Y₂GeSb, (001) slab, slab thickness of about 8 Å, surface indexed in the ordered cell by GGA-PBEsol -> density of states within about 0.2 eV of the Fermi energy 0.554 states/eV per atom
Pd₇Ni (space group #225), platinum substitutional on nickel (Pt(Ni)), substituted fraction x = 1/4 by r²SCAN -> density of states within about 0.4 eV of the Fermi energy 1.253 states/eV per atom, spin polarization ratio near the Fermi energy -45.54 %, largest on-site spin moment 1.103 μB
La₂MoO₆ (space group #14) by HSEsol -> theoretical largest eigenvalue gap in the neighborhood of the Fermi level 3.849 eV, theoretical energy gap between occupied and unoccupied states 3.849 eV [experiment: La2MoO6 (I-42m): band gap 3.65 eV (powder, absorption edge from reflection spectrum)]
SrCaHgP₂ (space group #36) by GGA-PBEsol -> lowest q = 0 optical phonon frequency ν_opt (minus sign if imaginary) 55.35 1/cm